- NaCoZr2H11 in #12: GGA-PBE volume 9 Å³/atom
- WMoSTe3 in #26, +2% biaxial strain in the (001) plane: rev-vdW-DF2 computed direct gap Eg,dir 0.782 eV
- MoSi2 in Fm-3m: GGA-PBE volume 17 Å³/atom [lab value: MoSi2 (I4/mmm): volume 13.42 Å³/atom (diffraction)]
- Ge3SiO8 in #71, -3.6% uniaxial strain along [100]: PET-OMat-S+D3(BJ) (machine-learned potential) elastic strain energy 17.89 meV per atom, σ_uniaxial (tensile > 0) -17.81 GPa
- GeBi2STe3, sheet: RPBE (remark: doubtful) ionisation energy 5.1 eV
- GaAlNAs in #8, Cm order with 58% unlike pairs: TPSS density of states N(E) averaged over approximately EF ± 0.4 eV 0.048 states/eV per atom
- rhombohedral BaTiO3, +1.6% biaxial strain in the (10-10) plane: SCAN (remark: doubtful) hole effective mass mh* harmonically averaged over directions 1.465 m₀
- CsGeFI2 in #123: vdW-DF-cx computed direct gap Eg,dir 0.620 eV
- Li3Al2As2 in #12: GGA-PBE density of states N(E) averaged over approximately EF ± 0.2 eV 0.240 states/eV per atom
- ScSi2NbO8 in I-4m2: MACE-MPA-0 (machine-learned potential) (remark: without LO-TO splitting) ω_max(Γ) 977 cm-1
- ZrHfSi2 in #47, on the lattice of ZrTiSi2: LAK (remark: doubtful) density of states N(E) averaged over approximately EF ± 0.2 eV 0.346 states/eV per atom
- La3YO6 in #148, -1% biaxial strain in the (0001) plane: GGA-PBE effective mass of electrons 0.60 m₀
- Ga2NP in #187: DFT-LDA volume 19 Å³/atom
- Mg2SiO4 in #122: PET-OMat-S (machine-learned potential) volume 12 Å³/atom [lab value: Mg2SiO4 (Pnma): volume 10.37 Å³/atom (295 K, diffraction)]
- TiPtCuAl3 in #38: GGA-PBEsol density of states N(E) averaged over approximately EF ± 0.2 eV 0.468 states/eV per atom
- YRh2Si2 in I4/mmm, at 4 GPa: GGA-PBEsol lowest Γ-point phonon frequency excluding acoustic modes (imaginary reported as negative) 145.7 cm-1
- Al2CS in #156, -1.6% biaxial strain in the (11-20) plane: GGA-PBEsol ε⊥ (normal to the (11-20) plane) 0.823 %
- hexagonal perovskite RbNiCl3, +2% uniaxial strain along [0001], other dimensions held: r²SCAN magnetic moment per atom 0.4 μ_B/atom
- CoNi3Ge2Si2 in #6: GGA-PBEsol ρ 7.328 g/cm³, average nearest-neighbour interatomic distance 2.286 Å, unit-cell edge length a 5.200 Å, cell length b 3.325 Å, c-axis length 5.721 Å, β (conventional cell) 90.16 degrees
- Sn2Ge3Si3 in #156: LAK volume 26 Å³/atom
- SnGe3S4 in #12, -2% biaxial strain in the (001) plane: PET-OMat-S (machine-learned potential) elastic strain energy 5.934 meV per atom, average in-plane stress (tensile positive) -2.295 GPa
- Co3PdSi8 in #47: GFN1-xTB (tight binding) bulk elastic modulus 145 GPa
- SnGeS3Se in #46: GGA-PBEsol enthalpy of formation -0.3 eV atom⁻¹
- 2H delafossite AgCoO2, +0.75% biaxial strain in the (0001) plane: SevenNet-0 (machine-learned potential) lowest Γ-point phonon frequency excluding acoustic modes (imaginary reported as negative) 37.24 cm-1
- Al5P3As2 in #119: LAK (remark: doubtful) effective mass of electrons 0.41 m₀
- PtNi5 in #10, +0.75% uniaxial strain along [010]: GGA-PBE density of states N(E) averaged over approximately EF ± 0.2 eV 1.666 states/eV per atom, near-EF spin polarization -74.56 %, largest on-site spin moment 0.716 μ_B, elastic strain energy 0.382 meV per atom, σ_uniaxial (tensile > 0) 1.623 GPa
- SiGe in #44: PBE+D2 computed direct gap Eg,dir 0.416 eV
- VTi3Si8 in #25: DFT-LDA computed energy gap 0.0 eV
- Ti5Al2C3 MAX phase, +1% biaxial strain in the (10-10) plane, other dimensions held: GGA-PBEsol average nearest-neighbour interatomic distance 2.251 Å, minimum first-shell coordination distance d_min of C 2.059 Å, longest center-to-vertex distance in the C coordination polyhedron 2.190 Å
- BiCl3 in #221, +2% biaxial strain in the (001) plane: GGA-PBEsol computed energy gap 1.1 eV
- VTaC2 in #174: GGA-PBE enthalpy of formation 0.0 eV atom⁻¹
- rock-salt ScN, -3% biaxial strain in the (001) plane, other dimensions held: GGA-PBEsol lowest Γ-point phonon frequency excluding acoustic modes (imaginary reported as negative) 279.1 cm-1